First-principles data

Nb3V (Pmma), (100) surface, 6.4-Å-thick slab | r2SCAN meta-GGA (remark: doubtful: it includes the strain energy of another functional's geometry) | surface energy σ: 2.5 J m-2
3R-MoS2, freestanding sheet, 3L | r2SCAN+D3(BJ) | CBM effective mass: 0.44 m0
HfSnS2Se2 (P3m1), Ga substitutional on Sn, site fraction 1/4 | rev-vdW-DF2 (remark: doubtful: the moment doesn't fit the electron count, so bands are partly filled on this k-mesh) | total magnetic moment per cell: 0.779 μB | max. atomic spin moment ms: 0.073 μB
YSc3In2N6 (Pmmm) | DFT (PBEsol) (remark: doubtful) | static εr: 102
RuCuAl4 (R-3m) | DFT (PBE) | average DOS within approximately ±0.2 eV of the Fermi level: 0.383 states/eV per atom
InBi (F-43m), (110) surface, 14.5-Å-thick slab | PW91 (remark: doubtful) | average DOS within approximately ±0.2 eV of the Fermi level: 0.049 states/eV per atom
TiO2 (Pnma), (001) surface, 18.1-Å-thick slab | DFT (PBE) | IP: 6.6 eV [experiment: TiO2 (P42/mnm): ionisation energy 7.57 eV (single crystal, (001) face, UPS work function plus XPS valence-band edge)]
ordered K0.75Rb0.25H (Pm-3m) | DFT (PBEsol) | CBM effective mass: 0.50 m0